DFT results

r²SCAN run on Na2In2SiGe3O12 in P1 finished: lowest zone-center optical phonon frequency (negative if imaginary) = 87.37 cm^-1, ⟨ε_∞⟩ = 3.161, directionally averaged long-wavelength refractive index = 1.778
PBEsol run on wolframite-type ScTaO4, -1% strain applied along the [010] axis finished: ΔE vs. the undeformed cell = 0.599 meV/atom, uniaxial tensile stress (negative in compression) = -1.660 GPa
DD-r²SCANH run on TiSi3C4 in Amm2, +0.75% strain applied along the [010] axis finished: calculated minimum direct energy gap = 2.524 eV
PBEsol run on TiNb3C2P2 in P3m1 finished: formation enthalpy = -0.98 eV per atom
PET-OMat-S (machine-learned potential) run on HfZrNi4Al2 in P-6m2 finished: arithmetic mean of the Voigt and Reuss shear moduli = 63.06 GPa, VRH Young's modulus = 165.9 GPa, second-order elastic constant C11 = 241.7 GPa, second-order elastic constant C12 = 112.3 GPa, second-order elastic constant C13 = 99.40 GPa, second-order elastic constant C33 = 241.3 GPa
r²SCAN run on In3BN4 in P-43m finished: V/N = 12.5 Å³/atom
WC run on LiBaBi in P-6m2 finished: harmonic mean of the directional hole effective masses = 0.077 mₑ
PET-MAD-S 1.6 (machine-learned potential) run on GaAl3N3P in Cm, +3% (010) biaxial strain finished: V/N = 13.3 Å³/atom
PBEsol run on MgNiO2 in I41/amd, +1% biaxial strain in the (001) plane (remark: not the ground state) finished: DOS near E_F (about ±0.2 eV) = 0.270 states/eV per atom, electron spin polarization in an energy window around E_F = -18.44 %, largest atomic spin magnetic moment = 1.424 μB, ΔE vs. the undeformed cell = 1.847 meV/atom, ⟨σ_∥⟩ (tension positive) = 3.270 GPa
PBEsol run on Mn2CoGa in F-43m (remark: doubtful; without LO-TO splitting) finished: top zone-centre optical mode = 289 cm^-1
WC run on SnSi7Ge2 in Cm (remark: doubtful: it includes the strain energy of another functional's geometry) finished: mixing energy relative to SnGe9 and SnSi9 in the Imm2 structure = 13.82 meV/atom
r²SCAN run on Cu3AuSb8 in C2/m finished: formation enthalpy = 0.06 eV per atom
PBEsol run on Mg2GeO4 in Imma, pressurized to 8 GPa finished: ε(0) = 8.1
LAK run on CuAlBr4 in I-4 finished: calculated energy gap = 2.99 eV; vs expt.: CuAlBr4 (P-42c): optical gap = 4.39 eV (powder, diffuse reflectance onset)
r²SCAN run on Cd4Hg2S3TeSe2 in Cm, -1.2% (001) biaxial strain finished: calculated energy gap = 0.19 eV
LDA+SOC run on Lu4Au3Li in P4/mmm finished: calculated energy gap = 0.00 eV